Simulation summary

When AgCuZnSiTe4 (I-4) is calculated with DFT-PBEsol, the lowest zone-center optical phonon frequency (negative if imaginary) is 37.93 1/cm.
We ran SCAN+rVV10 on ZrSe$_3$ (zirconium selenide) (P2$_1$/m) (ε$_{biax}$ = +3% in the (001) plane) and found that its cell volume per atom is 25 Å3/atom. When unstrained ZrSe3 (P21/m) is measured, the volume is 23.89 Å³/atom (diffraction).
We ran PET-OMAD-S (machine-learned potential) on PTeS (C2/m) and found that its cell volume per atom is 23 Å3/atom.
We ran BEEF-vdW on orthorhombic S4VW (Amm2, #38) (constrained to the NbWS4 lattice) and found that its total magnetic moment per atom is 0.2 Bohr magnetons per atom.
When CdZn$_2$O$_3$ (cadmium zinc oxide) (P3m1) is calculated with DFT-PBEsol (remark: doubtful), the c-axis phonon thermal conductivity κ$_{ph}$ at T = 300 K is 3.926 W/(m·K).
We ran DFT-HSE06 on SrRu2GeAs (I4mm) (+3% biaxial strain in the (001) plane) (remark: without LO-TO splitting) and found that its maximum zone-center phonon frequency (no LO-TO splitting) is 260 1/cm.
We ran HSEsol on the Ag-Sn compound AgSn$_2$ (Fm-3m) (ε$_{biax}$ = +1.6% in the (111) plane) (remark: doubtful) and found that its E$_{strained}$ − E$_{unstrained}$ is 0.245 meV/atom.
We ran MACE-MPA-0 (machine-learned potential) on MgCd2ZnS4 (Pm) and found that its elastic-constant Debye temperature T$_D$ is 257.5 K.
When the Hf-In compound Hf$_5$In (P-62m) is calculated with mBEEF, the formation energy from the elements is -0.1 eV/atom.
We ran DFT (LDA) on the Pd-Cu-Sn compound Pd$_2$CuSn (I4/mmm) (remark: doubtful: it includes the strain energy of another functional's geometry) and found that its formation energy from the elements is -0.4 eV/atom.
When Y$_3$PtAl$_3$Si$_2$ (yttrium platinum aluminum silicide) (P-62m) is calculated with WC, the formation energy from the elements is -0.9 eV/atom.
We ran MACE-MPA-0 (machine-learned potential) on HgO$_2$ (mercury oxide) (Pa-3) (at p = 10 GPa) (remark: without LO-TO splitting) and found that its maximum zone-center phonon frequency (no LO-TO splitting) is 739 1/cm.
We ran DFT (LDA) on Rb$_2$Cd$_2$F$_4$BrCl (I4mm) and found that its theoretical electronic band gap is 2.9 eV.
When RbLuTe$_2$ (rubidium lutetium telluride) (R-3m) is calculated with DFT-HSE06, the theoretical electronic band gap is 2.1 eV.
We ran DFT-r2SCAN on Cs$_2$CaI$_2$Cl$_2$ (I4/mmm) and found that its formation energy from the elements is -2.2 eV/atom.
We ran DFT-PBEsol on B$_2$Ga$_2$Al$_3$As$_7$ (R3m) and found that its formation energy from the elements is -0.1 eV/atom.
When MgNb2O6 (C2/m) is calculated with DFT-HSE06 (remark: doubtful: the cells may differ in a second way, such as a distortion that only some of them made, so their differences needn't come from the stated change), the cell volume per atom is 12 Å3/atom. As measured, MgNb2O6 (Pbcn) has a volume of 11.31 Å³/atom (diffraction).
We ran GFN1-xTB (tight binding) on BeTe (beryllium telluride) (Fm-3m) and found that its cell volume per atom is 17 Å3/atom.
When Cr3Si-type Ti$_3$Pt (at p = 4.5 GPa) is calculated with r²SCAN+SOC, the density of states within about 0.2 eV of the Fermi energy is 1.142 states/eV per atom.
When Na$_3$AuO (sodium gold oxide) (Pm-3m) is calculated with DFT-r2SCAN, the cell volume per atom is 19 Å3/atom.
When NaLi$_3$Sr$_2$O$_4$ (sodium lithium strontium oxide) (Cm) is calculated with DFT-r2SCAN, the conduction-band effective mass is 0.46 m_0.
When HfSSe (C2/m) is calculated with r²SCAN+rVV10, the lowest zone-center optical phonon frequency (negative if imaginary) is 55.11 1/cm.
We ran DFT-r2SCAN on the Ti-Zr-Ga compound TiZr$_3$Ga$_2$ (Fmm2) and found that its cell volume per atom is 19 Å3/atom.
When the Ti-Sn compound Ti$_2$Sn (P6$_3$/mmc) (ε$_{biax}$ = +3% in the (0001) plane) is calculated with r²SCAN+SOC, the density of states within about 0.2 eV of the Fermi energy is 0.546 states/eV per atom, the E$_{strained}$ − E$_{unstrained}$ is 29.43 meV/atom and the mean in-plane normal stress in the tension-positive convention is 8.058 GPa.